SnPt2S3Se3 in P3m1 was studied in HSE06+D3, where its cell volume per atom equals 21.6 Å^3/atom.
Within HISS, Nb8Pd in Fmmm is found to have a density of states within about 0.2 eV of the Fermi energy of 0.767 states/eV per atom.
Ge2S3H2 in R-3 (at 3 GPa) was studied in HSE06+D3, where its length of lattice vector a equals 9.235 angstrom, its c-axis length equals 20.58 angstrom, its ρ_calc equals 3.191 g/cc, its average nearest-neighbor distance equals 1.808 angstrom, its shortest H–neighbor distance in the first coordination shell equals 1.503 angstrom and its maximum first-shell bond length around hydrogen equals 1.520 angstrom.
MnNa2TeO6 in R3, #146 (spins alternating (10-10) planes) was studied in r2SCAN, where its net magnetic moment μ equals 0.00 μ_B/atom.
Ag4CaBa3Se2Te2F4 in I4mm, #107 (+2.4% biaxial strain in the (001) plane) was studied in r2SCAN, where its cell volume per atom equals 23.1 Å^3/atom.
Within PET-MAD-S 1.6 (machine-learned potential), InPd2RuMg3Ge2 in Amm2, #38 is found to have a formation energy of -0.45 eV/atom.
the Ag-Co compound Ag3Co5 in Pmm2, #25 was studied in MACE-MPA-0 (machine-learned potential), where its lowest zone-center optical phonon frequency (negative if imaginary) equals 48.08 cm-1.
Within PBEsol, Mo2PrSi2C in P4/mmm, #123 is found to have a cell volume per atom of 15.8 Å^3/atom. In experiments on it, the volume is 16.01 Å³/atom (295 K, diffraction).